Calculated properties

orthorhombic ZnSn7O8 (space group #25), biaxially strained by -1.5% in the (001) plane / HSE06@PBE / calculated energy gap 1.04 eV
PtPdSe2S2, 2D form, uniaxial Δa/a0 = +1.5%, with a the shortest lattice vector / HSE06@PBE / calculated energy gap 2.02 eV
tetragonal ordered InAs0.2Sb0.8 (space group #123) / DFT (PBE) / calculated energy gap 0.00 eV
rhombohedral TaInO3 (space group #155) / DFT (PBE) / calculated energy gap 0.00 eV
rhombohedral Cu3AgO2 (space group #166), 4 GPa / GW (G₀W₀@PBE) (remark: doubtful: the step to a band edge, which was taken from another method's bands, may not hold here) / calculated energy gap 1.37 eV
rutile SnO2 (space group P42/mnm) / HSEsol / calculated energy gap 2.91 eV; vs measured: band gap = 3.7 eV (rutile, 0 K)
PbZnS2 (space group P3m1) / HSE06 hybrid DFT / calculated energy gap 1.39 eV
orthorhombic SbSBr (space group #62) / PBE0@PBE / calculated energy gap 2.93 eV; vs measured: band gap = 2.2 eV
monoclinic ordered Zn0.25Hg0.75S (space group #8) / DFT (PBE) / calculated energy gap 0.00 eV
scheelite-type HfGeO4, -1.5% [100] uniaxial strain / HSE06@PBE / calculated energy gap 5.98 eV
4H-SiC, biaxially strained by +1.6% in the (11-20) plane / DFT (PBE) / calculated energy gap 2.02 eV; vs measured: unstrained SiC (4H, P63mc): band gap = 3.26 eV (indirect)
WMoTe4 (space group P-6m2) / GW (G₀W₀@PBE) / calculated energy gap 1.05 eV
ScTeCl, 2D form, uniaxial ΔL/L0 = +2.4% along the in-plane direction orthogonal to a shortest lattice vector / r2SCAN meta-GGA / calculated energy gap 2.38 eV
CsSrCl3 (space group Cmcm), +1.5% biaxial strain in the (100) plane / PBEsol+D3(BJ) (remark: doubtful: it relaxed to a cell whose proportions differ from the given one's by over 8%) / calculated energy gap 5.28 eV
cubic perovskite CeBaO3 / DFT (PBEsol) / calculated energy gap 2.35 eV; vs measured: CeBaO3 (perovskite, Pnma): band gap = 3.2 eV
trigonal ordered Cd0.5Zn0.5Se (space group #156), -3% [1-100] uniaxial strain, lateral dimensions fixed / GLLB-SC / calculated energy gap 1.57 eV; vs measured: unstrained Cd0.5Zn0.5Se (alloy, F-43m): band gap = 2.1 eV (experimental value quoted from Adachi's 2009 compilation)
zinc-blende AlN, +2.25% equibiaxial strain in (111), other strain components zero / HSE06@PBE / calculated energy gap 4.46 eV; vs measured: unstrained AlN (zincblende, F-43m): band gap = 5.4 eV (298 K)
trigonal Al5InP6 (space group #156) / GW (G₀W₀@PBE) / calculated energy gap 2.12 eV
trigonal ordered Ge0.75Si0.25 (space group #156), +2.4% equibiaxial strain in (0001), other strain components zero / GFN1-xTB (tight binding) / calculated energy gap 0.19 eV
orthorhombic Ga3P2As (space group #44), lattice fixed to that of In3P2As / DFT (PBEsol) / calculated energy gap 0.00 eV
1T-RhTe2 (space group P-3m1) / PBE+rVV10L / calculated energy gap 0.00 eV; vs measured: RhTe2 (phase not stated): band gap = 0 eV (a metal, no gap)
orthorhombic NbTaCN (space group #25), +1% [010] uniaxial strain / DFT (PBEsol) / calculated energy gap 0.00 eV
trigonal PtS2 (space group #164), -1.6% [1-100] uniaxial strain / PBE0 / calculated energy gap 1.15 eV; vs measured: unstrained PtS2 (P-3m1): band gap = 0.95 eV (layer-type structure)
tetragonal ordered Zr0.5Hf0.5O2 (space group #119) / GW (G₀W₀@PBE) / calculated energy gap 5.82 eV